Q: What does rev-vdW-DF2 give for PdPtGeSi in Pmn21?
A: The electronic density of states near the Fermi level (within about 0.2 eV) is 0.257 states/eV per atom.

Q: What does rev-vdW-DF2 give for Pb substituting for Sb (site 1 of 2) in GeSb2S4 in R3m (1 in 8)?
A: The cell parameter a is 3.862 Å, the length of lattice vector c is 37.68 Å, the doped-site bond distance d$_{avg}$, averaged over the 6 nearest neighbours is 2.905 Å and the ΔV/V (per-atom volumes) is -0.103 %.

Task: estimate the GGA-PBE result for a gallium-for-germanium substitution (site 2 of 2) in CGe$_2$Si$_5$ in R3m (1 in 8).
Answer: electronic density of states near the Fermi level (within about 0.4 eV) 0.126 states/eV per atom

Task: estimate the GGA-PBEsol result for Zr substituting for Nb in NbSi2 in P3112 (1 in 9).
Answer: electronic density of states near the Fermi level (within about 0.4 eV) 0.305 states/eV per atom

Task: estimate the PW91 result for rock-salt MgS (110) in Fm-3m (7.3 Å film) (remark: doubtful: it includes the strain energy of another functional's geometry).
Answer: surface energy γ 0.85 J/m^2

Q: What does GGA-PBE give for CaZn$_2$As$_2$ (11-20) in P-3m1 (8.4 Å film)?
A: The mean nearest-neighbour (NN) spacing is 2.591 Å, the distance between the top and bottom atomic planes of the slab is 6.608 Å and the shortest nearest-neighbor distance is 2.479 Å.

Task: estimate the DFT-LDA result for beta-Mn2V2O7 in C2/m.
Answer: average volume per atom 11.5 Å³/atom
When Mn2V2O7 (C2/m) is measured, the volume is 12.85 Å³/atom (diffraction).

Task: estimate the GGA-PBE result for LiFeAs in P4/nmm (remark: doubtful).
Answer: average volume per atom 14.7 Å³/atom
Experiment gives LiFeAs (P4/nmm) a volume of 14.94 Å³/atom (100 K, diffraction).

Task: estimate the GGA-PBE result for a sheet of SnPtS4.
Answer: CBM effective mass 0.51 m₀

Task: estimate the GGA-PBE result for Sc2AlGaO6 in Cm.
Answer: calculated band gap 3.95 eV

Task: estimate the rigid-ion Morse (force field) result for MnCoSn$_2$O$_6$ in R3 (remark: not the ground state).
Answer: G$_{Hill}$ 92.73 GPa, VRH Young's modulus 235.5 GPa, maximum zone-centre phonon frequency ω$_{max}$ of the modelled cell 794.2 cm⁻¹, enthalpy of mixing ΔH$_{mix}$ from the R3c end members MnSnO$_3$ and CoSnO$_3$ 3.643 meV atom⁻¹, isotropic Poisson ratio (VRH) 0.270 and longitudinal sound speed in the polycrystalline material 6.756 km/s

Task: estimate the GGA-PBEsol result for an aluminum-for-silicon substitution in TaSiAs in P4/nmm (1 in 8).
Answer: cell parameter a 3.488 Å, length of lattice vector c 7.871 Å, doped-site bond distance d$_{avg}$, averaged over the 8 nearest neighbours 2.583 Å and ΔV/V (per-atom volumes) 0.717 %

Task: estimate the GGA-PBE result for VNbS$_4$ in Cmmm (remark: doubtful: it includes the strain energy of another functional's geometry).
Answer: formation energy per atom -0.85 eV atom⁻¹

Task: estimate the GGA-PBE result for Ca$_2$F$_3$Cl (11-20) in R3m (7.8 Å film).
Answer: ionization energy 6.64 eV

Q: What does r2SCAN+D3(BJ) give for a bismuth-for-germanium substitution in pyrochlore In$_2$Ge$_2$O$_7$ (1 in 8) (remark: doubtful: the moment doesn't fit the electron count, so bands are partly filled on this k-mesh)?
A: The calculated largest energy gap near the Fermi level is 0.640 eV and the calculated energy separation between the highest filled and lowest empty states is 0.000 eV.
As measured, undoped In2Ge2O7 (C2/m) has a band gap of 4.43 eV.

Task: estimate the revTPSS result for a neutral lithium-on-vanadium antisite defect in betaII-Li$_3$VO$_4$ (32-atom cell, from the pure elements) (remark: doubtful: it includes the strain energy of another functional's geometry).
Answer: formation energy E$_f$ 9.58 eV